First-principles data

We ran r²SCAN on Zr3Nb2PtSn2 (I4/m) and found that its energy of formation is -0.5 eV/atom. We ran r2SCAN+rVV10 on Al1 Sb2 Zr2 (Pmm2) (no spin) and found that its density is 6.80 g/cm³, its cohesive energy is 4.93 eV/atom and its states at Fermi level is 0.439 per eV per atom. We ran r²SCAN on Hf1 Mo1 Sb1 (I4/mmm) and found that its density is 10.39 g/cm³, its cohesive energy is 5.22 eV/atom and its states at Fermi level is 0.17 per eV per atom. We ran r²SCAN on Gd2Zr2O7 (Fd-3m) and found that its net moment is 0.0 μB/atom. When BaFeTaO5 (P-1) is calculated with r2SCAN+U, the density is 6.90 g/cm³. We ran r²SCAN on As4 Fe4 La1 Li2 (I4/mmm) and found that its largest atomic moment is 2.79 μB, its magnetisation is 0.00 T, its size of the spin polarisation at Fermi level is 0.00 % and its lead of parallel spins over the best other order is -103 meV per magnetic atom. When I1 Sc1 Te1(001) surface (Pmmn) is calculated with r2SCAN+rVV10, the surface energy is 0.1 J/m2. When Hf4Nb2Mn7 (R-3m) is calculated with r²SCAN, the largest atomic moment is 3.10 μB, the magnetisation is 0.15 T and the size of the spin polarisation at Fermi level is 9 %. When Ni2 O5 Ti1 (P1) is calculated with r2SCAN+U, the net moment is 0.2 μB/atom. We ran r2SCAN+rVV10 on Al3 Cd1 Sb5 (P6$_3$/mmc) and found that its calculated band gap is 0.0 eV. When Ti2RuO6 (P21/c) (transition: Néel) is calculated with r2SCAN+U fit to orders, the mean-field Néel temperature by the fit to orders is 615 K, the Curie-Weiss temperature by the fit to orders is -761 K, the magnon bandwidth by the fit to orders is 174 meV and the magnon speed by the fit to orders is 58.4 km/s. When Fe2 Mn1 N1 Ti3(100) surface (F$\bar{4}$3m) is calculated with r²SCAN, the surface energy is 2.8 J/m2. We ran r²SCAN on Co3 Fe9 Pt4 (Pm$\bar{3}$m) and found that its energy of formation is -0.2 eV/atom. When C1 Ca1 Co1 (P2$_1$/c) is calculated with r²SCAN, the net moment is 0.0 μB/atom. We ran r2SCAN+DMFT at 600 K on Mn2F5 (P-1) (double counting: following, bands: r2scan, kelvin: 600) and found that its share of one kind of magnetic ion in the states at the poorer edge of the gap by DMFT is 84 %. When O2 V1 (I$\bar{4}$) is calculated with r2SCAN+U, the volume is 23 Å³/atom. Experiment gives O2 V1 (P21/c) a volume of 9.84 Å³/atom (diffraction). We ran r²SCAN on α-V$_4$As$_3$ and found that its energy of formation is -0.6 eV/atom. We ran r2SCAN+rVV10 on Bi1 Cl2 I1(010) surface (Cmcm) and found that its ionization energy is 6.8 eV. We ran r²SCAN on KAg3P (P63/mmc) and found that its density is 5.68 g/cm³, its cohesive energy is 2.57 eV/atom and its states at Fermi level is 0.29 per eV per atom. We ran HSE on rhombohedral BS and found that its calculated band gap is 3.0 eV. Measurements on it find an optical gap of 3.1 eV (rhombohedral (r-BS), powder, absorption onset at 400 nm, p-type, UV-vis absorption). We ran r2SCAN+rVV10 on Bi1 O1 S1 (P2$_1$/m) and found that its energy of formation is -1.0 eV/atom. When Ba1 Ca2 F4 H1 Mn1 P1 (P4/nmm) is calculated with r²SCAN, the bulk modulus is 66 GPa. We ran r²SCAN on Ca2 Mg1 S3(10$\bar{1}$) surface (C2/m) and found that its ionization energy is 5.2 eV. We ran r²SCAN on Cr2 H5 Mn3(301) surface (C2/m) and found that its work function is 4.2 eV.